Simulation summary

Sc3AsSe2 (Immm) by r²SCAN => phonon-limited resistivity at 300 K along the best direction in r2SCAN, with any correction for spin-orbit coupling 20.61 μΩ cm
Fe5Co6Al (P-3m1) by r²SCAN => density 7.98 g/cm³, energy above competing phases -3 meV/atom, cohesive energy 4.89 eV/atom, states at Fermi level 0.19 per eV per atom
zinc-blende ZnS (No. 216) by r²SCAN => lattice thermal conductivity along a at 300 K by the Boltzmann equation in r2SCAN 35.96 W/(m K), lattice thermal conductivity along b at 300 K by the Boltzmann equation in r2SCAN 35.96 W/(m K), lattice thermal conductivity along c at 300 K by the Boltzmann equation in r2SCAN 35.96 W/(m K), free path beyond which half of the heat is carried at 300 K by the Boltzmann equation in r2SCAN 291.7 nm, mean lattice thermal conductivity with one isotope of each element at 300 K by the Boltzmann equation in r2SCAN 40.47 W/(m K), share of the heat-carrying phonons' scattering that is by four-phonon collisions at 300 K by the Boltzmann equation in r2SCAN 18.5 %; vs observed: thermal conductivity = 0.264 W/(cm K) (zincblende, 273 K), thermal conductivity = 26 W/(m K) (zincblende, 300 K)
orthorhombic VSO4 (No. 63) by Boltzmann equation in the hybrid HSE06 (remark: without scattering by spins) => ratio of the best direction's lattice thermal conductivity to the worst's at 300 K by the Boltzmann equation in HSE06 1.41, lattice thermal conductivity in its worst direction at 300 K by the Boltzmann equation in HSE06 10.99 W/(m K), mean lattice thermal conductivity at 300 K by the Boltzmann equation in HSE06 12.54 W/(m K), mean lattice thermal conductivity in HSE06 at 300 K in grains of 50 nm 7.2 W/(m K)
rock-salt BaPo by a model fitted to full electron-phonon transport (PBEsol, on bands fitted to HSE06's, with spin-orbit coupling) => best power factor with holes, as a mean over directions, by a model fitted to full matrix elements 7.1 μW/(cm K²)
orthorhombic SiNCl (No. 29) by optB86b-vdW => volume 18 Å³ per atom
NdNiGa2 (Cmmm) by r²SCAN+rVV10 (remark: 4f moments left out) => magnetic moment 0.0 μB per atom
Sc2Ge2O7 (P-1), (01-2) surface by r²SCAN => surface energy 0.7 J/m²
α-BeO by r²SCAN => bulk modulus 225 GPa; vs observed: bulk modulus = 220.1 GPa (wurtzite)
cubic Ru4TaSc3 (No. 229), (211)-oriented surface by r²SCAN => surface energy 2.5 J/m²
TmCo2Ge2 (I4/mmm) by PBEsol => phonon-limited resistivity at 300 K 17 μΩ cm
CdTe, (110)-oriented surface by r²SCAN+rVV10 => ionization energy 5.5 eV; vs observed: ionisation energy = 5.8 eV ((110) face)
chalcopyrite AgInSe2 (I-42d) by HSE06 => complexity factor of the electrons in HSE06 0.9, electron mass in HSE06, in the lightest direction 0.10 mₑ, electron mass in HSE06, in the heaviest direction 0.11 mₑ, least vertical distance from the electrons' band to the next, near its edge, in HSE06 2.36 eV, assured complexity factor of the electrons in HSE06 0.9, assured density-of-states mass of the electrons in HSE06 0.10 mₑ
rhombohedral In3Se2S2 (No. 166) by r²SCAN => root-mean-square Fermi velocity 8.54 10⁵ m/s, plasma frequency along a 4.01 eV, plasma frequency along b 4.01 eV, plasma frequency along c 0.98 eV
La3BiO2 (I4/mmm) by r²SCAN => redness a* less yellowness b* 11.3
tetragonal Ga2SiSe (No. 122) by strained cells' stresses (r²SCAN) => longitudinal modulus, as AMSET was given it 115 GPa